First-principles data

MgAl₂SnO₆ (R32) (pressure: 12 GPa) was studied in optB86b-vdW, where its conduction-band effective mass equals 0.36 m₀.
ordered Mg₀.₅Zn₀.₅O (R3̄m) (ε_[0001] = -1%, uniaxial) was studied in PBEsol, where its volume equals 9.5 Å3/atom.
Ag₆STeBr₂ (C2) was studied in PBE, where its D_calc equals 6.308 g/cm³, its mean NN distance equals 2.636 Å, its a-axis length equals 7.065 Å, its unit cell dimension b equals 7.171 Å, its cell length c equals 10.05 Å and its β (conventional cell) equals 90.81 degrees.
Within LDA, ordered Sn₀.₅Ge₀.₅Bi₂Se₄ (C2/m) (remark: doubtful: the gap is so narrow that the bands may be inverted) is found to have a conduction-band effective mass of 0.12 m₀.
CSi₃ (P4̄m2) was studied in PBEsol, where its theoretical bandgap equals 0.00 eV.
Within HSE06, triclinic CuWO₄ is found to have a magnetization M of 0.17 μB per atom.
Within PW91, wurtzite CdTe is found to have a theoretical bandgap of 0.57 eV. Measurements on CdTe (P63mc) find a band gap of 1.47 eV (film, UV-Vis absorption).
Within r2SCAN, ZnIn₂S₄ (Aem2) is found to have a conduction-band effective mass of 0.22 m₀.
ZnCd₂Hg₃S₃Te₃ (Cm) (+0.5% (001) biaxial strain) was studied in PBEsol, where its E_strained − E_unstrained equals 0.413 meV/atom and its mean in-plane stress (negative in compression) equals 0.447 GPa.
Within PBEsol, BaHfGe₂Cl (Cc) is found to have a volume of 25.7 Å3/atom.
CuGaSiO₄ (Cc) (+0.5% (001) biaxial strain) was studied in r2SCAN, where its E_strained − E_unstrained equals 0.319 meV/atom and its mean in-plane stress (negative in compression) equals 0.894 GPa.
VNiSi (F4̄3m) (+1.5% (111) biaxial strain) was studied in PBE, where its magnetization M equals 0.30 μB per atom.